HSE03 run on Al2PAs (#160) finished: theoretical Eg^dir = 2.777 eV
PW91 run on Bi2TiAlO6 (Fm-3m) (remark: doubtful: it includes the strain energy of another functional's geometry) finished: E_form = -1.98 eV atom⁻¹
PBEsol run on Hg4STe3 (#25) finished: K0 = 45 GPa
SCAN run on C11b AlCr2, -1% [110] uniaxial strain finished: electronic density of states near the Fermi level (within about 0.2 eV) = 0.755 states/eV per atom, Fermi-surface average of vF = 3.111 10⁵ m/s
PBE+D3(BJ) run on Cd2AsBr (#156), fixed Cd2AsI cell finished: nearest-neighbor distance averaged over all atoms = 2.667 Å, average of the 4 shortest interatomic distances from the Br site = 3.063 Å
PW91 run on diamond-cubic Ge finished: theoretical bandgap = 0.00 eV
PBE run on AuCu7O4 (P2/m) finished: E_form = -0.31 eV atom⁻¹
PBEsol run on CdPSe3, 2D slab (remark: without LO-TO splitting) finished: highest-frequency Γ mode without LO–TO splitting = 458 cm^-1
LDA run on Ni3In (#47) finished: theoretical bandgap = 0.00 eV [measured: Ni3In (P63/mmc): band gap = 0 eV (a metal, no gap)]
PBE run on Fe3Pt2Ni3 (Pmmm), +3% shear strain between [100] and [010] finished: electronic density of states near the Fermi level (within about 0.2 eV) = 0.704 states/eV per atom, spin polarisation in the vicinity of the Fermi level = -49.61 %, highest spin magnetic moment among all atomic sites = 2.936 μB, total energy per atom referenced to zero strain = 4.509 meV per atom, shearing stress = 3.788 GPa
TPSS run on TiHgNSb (#156) finished: theoretical bandgap = 0.00 eV
RPBE run on RuTiO3 (#9) (remark: doubtful: it includes the strain energy of another functional's geometry) finished: E_form = -1.78 eV atom⁻¹
PBE run on PbSi3C2Ge2 (#8) (remark: doubtful: it includes the strain energy of another functional's geometry) finished: E_form = 0.34 eV atom⁻¹
HSE03 run on HfVS2Se2, 2D slab finished: theoretical bandgap = 0.00 eV
SCAN run on Bi2PbSe4, 2D slab, uniaxial ΔL/L0 = +2% along the in-plane direction orthogonal to a shortest lattice vector finished: EA = 5.13 eV
MACE-MPA-0 (machine-learned potential) run on Ti2CO2 (I-4m2), at 8 GPa (remark: without LO-TO splitting) finished: highest-frequency Γ mode without LO–TO splitting = 611 cm^-1
revPBE+D3 run on SnGeO4 (#31), ε = +1.5% along [100], all other strain components zero finished: theoretical Eg^dir = 0.437 eV
rev-vdW-DF2 run on AlB3N2Sb2 (#25) finished: E_form = 0.32 eV atom⁻¹
PET-MAD-S 1.6 (machine-learned potential) run on HgTe (P63mc) finished: min. optical phonon freq. at Γ (imag. as negative) = 15.00 cm^-1
GFN1-xTB (tight binding) run on wurtzite BP finished: electron band mass = 0.54 mₑ [measured: BP (zincblende, F-43m): electron mass = 0.67 m_e (300 K)]
PBE run on KRbMn2F6 (Fm-3m), +0.75% biaxial strain in the (001) plane finished: V/N = 15.8 Å³ per atom
WC run on Be5Fe2Al4 (C2/m), -2.4% biaxial strain in the (001) plane finished: theoretical bandgap = 0.00 eV
PBE run on Na3ZnCl5 (I4/mcm) (remark: doubtful: it includes the strain energy of another functional's geometry) finished: E_form = -1.54 eV atom⁻¹
PBEsol run on InScYN3 (#164), P-3m1 ordered phase, 0% dissimilar pairs finished: relative energy E_rel (reference: P3m1 ordering) = 2.329 meV per atom
r2SCAN run on vacancy-ordered double perovskite HfRb2Cl6 (#225) finished: E_form = -2.30 eV atom⁻¹
LDA run on AgI (F-43m) finished: E_form = -0.41 eV atom⁻¹ [measured: formation enthalpy = -14.91 kcal/mol (zinc blende (γ))]
GW (G₀W₀@PBEsol) run on BiCa3Cl3 (#221) finished: theoretical Eg^dir = 3.294 eV
GFN1-xTB (tight binding) run on RuNi3Si4 (Pm) finished: polycrystalline shear modulus in the Voigt-Reuss-Hill approximation = 41.60 GPa, E_Hill = 110.3 GPa, νH = 0.325, aggregate compressional wave velocity VP = 5.303 km/s, polycrystalline shear wave velocity = 2.699 km/s, elastic Debye temperature θD = 372.2 K
PBEsol run on Au2HgSnTe4 (I-42m), at 1 GPa finished: electronic density of states near the Fermi level (within about 0.2 eV) = 0.143 states/eV per atom
r2SCAN run on Al3LuO6 (#146) finished: electron band mass = 0.40 mₑ
LDA run on 6H-CdI2 (#156) finished: V/N = 33.7 Å³ per atom [measured: CdI2 (R-3m): volume = 35.47 Å³/atom (diffraction)]
PBE run on CdLi2SiS4 (#82), -1% [001] uniaxial strain finished: a-axis lattice constant = 5.674 Å, unit-cell parameter c = 10.55 Å, volumetric mass density = 2.764 g/cm^3, nearest-neighbor distance averaged over all atoms = 2.280 Å, minimum first-shell distance around S = 2.149 Å, largest S–ligand distance in the first coordination shell = 2.549 Å [measured: unstrained CdLi2SiS4 (orthorhombic, Pmn21): density = 2.88 g/cm³ (X-ray density)]